When O3SSi2 (P1, No. 1) (ordered, space group P1, 42% unlike pairs) is calculated with PBEsol, the volume is 16.7 Å³ per atom.
When C22H24S2 (P-1, No. 2) (at p = 2 GPa) is calculated with rVV10, the calculated band gap is 2.31 eV.
When Ni8V (I4/mmm, No. 139) is calculated with PBEsol, the E_form is -0.14 eV/atom.
We ran PBEsol on Al3Cu2Pd (P4/mmm, No. 123) and found that its N(E) within ~0.2 eV of E_F is 0.243 states/eV per atom.
When C8Pb3Si3 (R3m, No. 160) (cell parameters taken from Ge3Si3C8) is calculated with PBEsol (remark: doubtful: the average over energy may be far from the value at the Fermi level itself, and can even change the other way), the N(E) within ~0.4 eV of E_F is 0.099 states/eV per atom.
When YSc4GaN6 (P3m1) is calculated with MACE-MPA-0 (machine-learned potential), the volume is 11.7 Å³ per atom.
We ran MACE-MPA-0+D3(BJ) (machine-learned potential) on Ca2ZrTiO6 (P4/mmm) and found that its E_form is -3.27 eV/atom.
When AlMgScTe4 (I-4, No. 82) is calculated with r2SCAN, the bulk modulus B is 25 GPa.
We ran HSE06 on AgSnU (P6_3/mmc, No. 194) and found that its N(E) within ~0.2 eV of E_F is 0.505 states/eV per atom, its spin polarisation in the vicinity of the Fermi level is 10.09 % and its highest spin magnetic moment among all atomic sites is 2.517 μB.
We ran PET-OMat-S (machine-learned potential) on GaN7Sc5Y (R3m, No. 160) and found that its lowest zone-centre optic mode frequency (negative when imaginary) is 65.67 1/cm.
When MgZn3Se3Te (Amm2) is calculated with PBEsol, the bulk modulus B is 56 GPa.
We ran MS1 on Ba3FeSn2O9 (P-3m1) (at 10 GPa) (remark: doubtful: the cell isn't fully relaxed) and found that its net magnetic moment μ is 0.13 Bohr magnetons per atom.
We ran r2SCAN on chalcopyrite AgAlSe2 (I-42d) and found that its electron band mass is 0.16 m0.
When Ge5Mg3P6Sn (Cm, No. 8) is calculated with PBEsol, the E_form is -0.21 eV/atom.
We ran LDA on Al3As2In3P4 (P3m1, No. 156) and found that its calculated band gap is 0.75 eV.
When CoCu11 (C2/m) (+4.5% biaxial strain in the (010) plane) is calculated with r2SCAN+rVV10, the calculated band gap is 0.00 eV.
We ran PBEsol on O6PSbSc2 (R3m, No. 160) and found that its orientationally averaged effective hole mass (harmonic average) is 4.478 m0, its polycrystalline shear modulus in the Voigt-Reuss-Hill approximation is 28.70 GPa, its modulus of elasticity (Hill average) is 77.80 GPa, its Poisson's ratio from the Hill-averaged bulk and shear moduli is 0.356 and its aggregate compressional wave velocity V_P is 5.724 km s⁻¹.
When HfTi2Se6 (C2/m) is calculated with HSE06+D3(BJ) (remark: doubtful), the calculated lowest direct band-gap energy E_dir is 0.448 eV.
When Bi2GaS6Sb (R3m, No. 160) is calculated with rVV10 (remark: doubtful), the electron band mass is 0.28 m0.
When tetragonal Br3CsPb (-3% [100] uniaxial strain) is calculated with PBEsol, the strain energy per atom is 1.413 meV atom⁻¹ and the applied uniaxial stress (σ > 0 for tension) is -0.371 GPa.
We ran WC on Ag4Au5Zn (P2/m) (+1% uniaxial strain along [100]) and found that its N(E) within ~0.2 eV of E_F is 0.270 states/eV per atom.
We ran PBEsol on rhombohedral AlBiO3 (R3c, No. 161) (-2.4% [11-20] uniaxial strain) and found that its electron band mass is 0.37 m0.
In the lab, unstrained C14H14N4O6 (P-1) shows a volume of 9.58 Å³/atom (150 K, diffraction). When C14H14N4O6 (P-1, No. 2) (-1.5% [100] uniaxial strain) is calculated with PET-MAD-S 1.6+D3(BJ) (machine-learned potential), the volume is 8.7 Å³ per atom.
We ran LDA on FeO4Rh (I4_1md, No. 109) and found that its N(E) within ~0.4 eV of E_F is 0.590 states/eV per atom and its highest spin magnetic moment among all atomic sites is 1.245 μB.
We ran PBEsol on AsMn4PSb2 (P-3m1, No. 164) (remark: without LO-TO splitting) and found that its ω_max(Γ) is 356 1/cm.
We ran AM05 on Co3W (Pm-3n, No. 223) (alternating spin-up and spin-down (111) planes) (remark: doubtful: it includes the strain energy of another functional's geometry) and found that its energy relative to the ferromagnetically initialized state is -54.05 meV per Co atom.
When Na2Se3Si (Cmc2_1, No. 36) is calculated with HSE06, the electron band mass is 0.30 m0.
When ZrCo5 (F-43m) is calculated with SevenNet-l3i5 (machine-learned potential), the bulk modulus B is 189 GPa.
When C6H10Cl4N4Ni (P-1) is calculated with rVV10, the E_form is -0.28 eV/atom.
We ran PBEsol on GaRu2W (P4/mmm, No. 123) and found that its N(E) within ~0.2 eV of E_F is 0.602 states/eV per atom, its average Fermi velocity is 4.884 10⁵ m/s, its polycrystalline shear modulus in the Voigt-Reuss-Hill approximation is 114.9 GPa, its modulus of elasticity (Hill average) is 303.2 GPa, its elastic stiffness coefficient c11 is 402.3 GPa and its elastic stiffness coefficient c12 is 193.7 GPa.
We ran PBEsol on CaO8P2Ti (C2/m, No. 12) (remark: doubtful) and found that its orientationally averaged effective hole mass (harmonic average) is 3.433 m0.
We ran rev-vdW-DF2 on BrCl3W (C2/m, No. 12) (at p = 1.5 GPa) and found that its volume is 22.7 Å³ per atom.